## Mg₃Fe₃As₄ in No. 215
GGA-PBE results
remark: not the ground state
net spin moment: 0.46 μB per atom

## SnGeO₄ in No. 31, under uniaxial strain of -1% in the [100] direction
mBJ results
theoretical E_gap: 2.83 eV

## InBSbAs in No. 25
GGA-PBE results
lowest zone-center optical phonon frequency (negative if imaginary): 39.42 cm⁻¹

## Ti₃WC₄ in No. 221, lattice parameters set to V₃WC₄ values
GGA-PBEsol results
mean nearest-neighbour (NN) spacing: 2.094 Å
mean distance d_avg of the 6 nearest atoms from the Ti site: 2.094 Å

## double perovskite Ba₂ZnMoO₆, under 12 GPa
GGA-PBE results
mean atomic volume: 12.8 Å3/atom

## LiGa in Fd-3m
GGA-PBE results
lowest zone-center optical phonon frequency (negative if imaginary): 164.1 cm⁻¹

## Pb₂SnNbO₆ in No. 123
AM05 results
N(E) within ~0.2 eV of EF: 0.300 states/eV per atom

## Fe₂CoGa in No. 123
GGA-PBE results
stiffness matrix element C12: 180.3 GPa
stiffness matrix element C13: 140.9 GPa
stiffness matrix element C33: 249.4 GPa
stiffness matrix element C44: 98.93 GPa
largest on-site spin moment: 2.476 μB
Poisson's ratio (Voigt–Reuss–Hill average): 0.341

## MgGa2GeN4 in I-4, -0.75% biaxial strain in the (001) plane
HSE06@PBE results
theoretical E_gap: 3.30 eV

## Ti₄WC₅ in No. 166, under biaxial strain of +0.8% in the (0001) plane
GGA-PBE results
length of lattice vector a: 3.090 Å
unit-cell edge length c: 37.54 Å
density: 6.989 g/cm3
mean nearest-neighbour (NN) spacing: 2.172 Å
min. W–1NN distance: 2.180 Å
longest W bond length in the first coordination shell: 2.180 Å

## BN in No. 42, under biaxial strain of +1.5% in the (010) plane
rev-vdW-DF2 results
remark: without LO-TO splitting
highest Γ-point phonon frequency: 1261 cm⁻¹
lab value: unstrained BN (hexagonal layered (h-BN), P63/mmc): highest zone-centre phonon = 1365 cm⁻¹ (powder, Raman spectroscopy)

## TiMoSe3Te in P3m1
PBE+rVV10L results
remark: doubtful: it includes the strain energy of another functional's geometry
formation energy from the elements: -0.72 eV/atom

## Sr₂LaTaO₆ in No. 25
LAK results
remark: doubtful: it includes the strain energy of another functional's geometry
formation energy from the elements: -3.29 eV/atom

## Hf₃Ge in No. 223
PET-OMat-S (machine-learned potential) results
K0: 107 GPa

## LiCaVF6 in P-31c, on the lattice of LiCaInF6
GGA-PBE results
mean nearest-neighbour (NN) spacing: 2.034 Å
mean distance d_avg of the 6 nearest atoms from the V site: 1.973 Å

## PtNiSi in No. 216, under biaxial strain of +3% in the (110) plane
GGA-PBEsol results
mean atomic volume: 13.9 Å3/atom